DFT results

monoclinic calcium pyroniobate (P2<sub>1</sub>, no. 4) / r²SCAN, quasi-harmonic to first order / average linear CTE at 300 K (r2SCAN): 10.3 ppm/K / mean linear CTE (300–1000 K, r2SCAN): 11.6 ppm/K / Grüneisen γ (300 K, r²SCAN): 1.44 / r2SCAN thermal pressure coefficient at 300 K: 3.61 MPa/K
rhombohedral Na<sub>6</sub>Ag<sub>7</sub> (R-3m, no. 166) / r²SCAN, quasi-harmonic to first order / average linear CTE at 300 K (r2SCAN): 27.7 ppm/K / Grüneisen γ (300 K, r²SCAN): 1.53 / r2SCAN thermal pressure coefficient at 300 K: 2.81 MPa/K / r2SCAN a-axis CTE at 300 K: 22.4 ppm/K / linear thermal expansion coefficient along the b axis at 300 K (r2SCAN): 22.4 ppm/K / α<sub>c</sub> (300 K, r²SCAN): 38.4 ppm/K
hexagonal CaNi<sub>4</sub>B (P6/mmm, no. 191) / r²SCAN, quasi-harmonic to first order / average linear CTE at 300 K (r2SCAN): 11.3 ppm/K / mean linear CTE (300–1000 K, r2SCAN): 12.4 ppm/K / Grüneisen γ (300 K, r²SCAN): 1.63 / r2SCAN thermal pressure coefficient at 300 K: 4.90 MPa/K
L12 Ni3Ge (Pm-3m) / r²SCAN, quasi-harmonic to first order / average linear CTE at 300 K (r2SCAN): 12.3 ppm/K / mean linear CTE (300–1000 K, r2SCAN): 13.0 ppm/K / Grüneisen γ (300 K, r²SCAN): 2.19 / r2SCAN thermal pressure coefficient at 300 K: 7.71 MPa/K
rhombohedral Pb<sub>2</sub>TeSe (R-3m, no. 166) / r²SCAN, quasi-harmonic to first order / average linear CTE at 300 K (r2SCAN): 26.3 ppm/K / Grüneisen γ (300 K, r²SCAN): 2.84 / r2SCAN thermal pressure coefficient at 300 K: 3.61 MPa/K
Pd4Al3Ge (R3) / r²SCAN, quasi-harmonic to first order / average linear CTE at 300 K (r2SCAN): 12.1 ppm/K / mean linear CTE (300–1000 K, r2SCAN): 12.7 ppm/K / Grüneisen γ (300 K, r²SCAN): 2.16 / r2SCAN thermal pressure coefficient at 300 K: 5.70 MPa/K
Co6Sn2B (Fm-3m) / r²SCAN, quasi-harmonic to first order / average linear CTE at 300 K (r2SCAN): 16.1 ppm/K / mean linear CTE (300–1000 K, r2SCAN): 17.6 ppm/K / Grüneisen γ (300 K, r²SCAN): 2.49 / r2SCAN thermal pressure coefficient at 300 K: 7.86 MPa/K
NbBO4 (I41/amd) / r²SCAN, quasi-harmonic to first order / average linear CTE at 300 K (r2SCAN): 3.3 ppm/K / mean linear CTE (300–1000 K, r2SCAN): 4.9 ppm/K / Grüneisen γ (300 K, r²SCAN): 0.94 / r2SCAN thermal pressure coefficient at 300 K: 2.63 MPa/K
spinel magnesium orthosilicate / r²SCAN, quasi-harmonic to first order / average linear CTE at 300 K (r2SCAN): 6.6 ppm/K / mean linear CTE (300–1000 K, r2SCAN): 8.6 ppm/K / Grüneisen γ (300 K, r²SCAN): 1.27 / r2SCAN thermal pressure coefficient at 300 K: 3.67 MPa/K; vs measured: linear thermal expansion coefficient = 10.2 10⁻⁶/K (293 to 973 K, X-ray powder diffraction), Grüneisen parameter = 1.25 (ringwoodite, 300 K)